Calculated properties

Compound & Symmetry & Case & Theory & Result & observed \\
\hline
GaAl₃N₄ & P3m1, No. 156 & -1.2% strain applied along the [0001] axis & LDA & calculated band-gap energy 3.5 eV & Al0.75Ga0.25N (alloy, wurtzite, P63mc): band gap 5.25 eV (film, 300 K, deep-UV photoluminescence) \\
LaScGa₂ & P4/mmm, No. 123 & +0.5% strain applied along the [001] axis & HSE & volume 23 Å3/atom & - \\
SrAl2P2 & P63/mmc & - & GGA-PBEsol & lowest ω_opt(Γ) (< 0 if imaginary) 52.20 cm⁻¹ & - \\
Mg₄YSc₃Ir₂ & Amm2, No. 38 & ε_biax = -0.75% in the (010) plane & r²SCAN & strain energy per atom 0.425 meV per atom; mean biaxial stress (tension positive) -0.469 GPa & - \\